rhombohedral FeNaO3 (R-3, rhombohedral); LDA; net magnetic moment 0.00 μB per atom
A15 Fe; PBEsol+SOC (remark: doubtful: the result may owe much to the strain of another method's geometry); net magnetic moment 2.32 μB per atom [measured: Fe (Im-3m): saturation moment per atom 2.22 μB (ground state)]
monoclinic Ni2FeS4 (C2/m, monoclinic), lattice parameters set to FeNi2Se4 values; optB86b-vdW; net magnetic moment 0.29 μB per atom
cubic TiMnF6 (Fm-3m, cubic), -2% axial strain in the [111] direction; DD-RSH-CAM; net magnetic moment 0.62 μB per atom
tetragonal ZnCo2Y3 (P4/mmm, tetragonal); HSE06; net magnetic moment 0.22 μB per atom
tetragonal Al3Rh2Mn (P4/mmm, tetragonal); r2SCAN; net magnetic moment 0.45 μB per atom
tetragonal Al2Co3Si (P4/mmm, tetragonal); HSE06; net magnetic moment 0.31 μB per atom
tetragonal Co2Rh3 (I4/mmm, tetragonal); PBEsol+SOC; net magnetic moment 0.69 μB per atom
Ni6CoSb (P-6m2); PBEsol; net magnetic moment 0.47 μB per atom
Mn3BiI3 (Pm), on the lattice of Zn3BiI3; PBEsol; net magnetic moment 2.07 μB per atom
monoclinic NiCo3Rh2 (C2/m, monoclinic); LDA; net magnetic moment 0.99 μB per atom
rhombohedral CrBaF6 (R-3m, rhombohedral), under 4 GPa; r2SCAN; net magnetic moment 0.25 μB per atom
cubic GaRh2Mn (Fm-3m, cubic), -0.75% axial strain in the [001] direction; PBEsol; net magnetic moment 1.02 μB per atom
cubic InVF3 (Pm-3m, cubic); HSE06; net magnetic moment 0.00 μB per atom
Mn4RhAu3 (I4/mmm); AM05 (remark: not the ground state); net magnetic moment 2.07 μB per atom
cubic CoV (Pm-3m, cubic); mTASK; net magnetic moment 1.01 μB per atom
monoclinic ZnCu2Cd3O6 (C2, monoclinic); HSE06; net magnetic moment 0.17 μB per atom
tetragonal CuPd2Nb (P4/mmm, tetragonal); TPSS (remark: doubtful: a missing or small moment may come from starting with too little spin, or none); net magnetic moment 0.00 μB per atom
cubic InNiCoMn (F-43m, cubic); LDA+SOC; net magnetic moment 1.20 μB per atom
cubic GaMn3 (Fm-3m, cubic); HSE06; net magnetic moment 1.01 μB per atom [measured: GaMn3 (cubic D0_3, Fm-3m): saturation moment per atom 0.133 μB (film, 300 K, on V-buffered MgO, possible atomic disorder)]
L12 Ni3Mn (Pm-3m, cubic), +2% axial strain in the [110] direction; TPSS; net magnetic moment 1.28 μB per atom [measured: unstrained Ni0.75Mn0.25 (Pm-3m): saturation moment per atom 1.02 μB (atomically ordered)]
tetragonal NiPt4Co (P4/mmm, tetragonal), +1.5% axial strain in the [100] direction; HISS; net magnetic moment 0.77 μB per atom
cubic FeCo2Si (Fm-3m, cubic), (001) plane strained biaxially by +2.25%; HSE06; net magnetic moment 1.50 μB per atom [measured: unstrained FeCo2Si (L2_1 Heusler, Fm-3m): saturation moment per atom 1.492 μB (5 K, SQUID magnetometry)]
cubic Cr4MnCdSe8 (F-43m, cubic); HSE06; net magnetic moment 1.21 μB per atom
monoclinic ZnVBr4 (C2/m, monoclinic); LDA (remark: not the ground state); net magnetic moment 0.50 μB per atom
trigonal MnTeF (P3m1, trigonal), lattice parameters set to MnSeF values; r2SCAN; net magnetic moment 1.46 μB per atom
Ba3Eu3Ca2Mg4 (I4/mmm); r2SCAN (remark: not the ground state); net magnetic moment 1.93 μB per atom
L10 PtCo, -1.2% axial strain in the [110] direction; r2SCAN; net magnetic moment 1.21 μB per atom [measured: unstrained PtCo (P4/mmm): net moment 1.2 μB/atom]
cubic AlCoIrTi (F-43m, cubic); TPSS; net magnetic moment 0.25 μB per atom
Co3PdMn4 (Im-3m); r²SCAN+rVV10; net magnetic moment 2.16 μB per atom
cubic Pt3Mo (Pm-3m, cubic); r2SCAN; net magnetic moment 0.52 μB per atom
monoclinic Ir10ReMn (C2/m, monoclinic); HSE06; net magnetic moment 0.28 μB per atom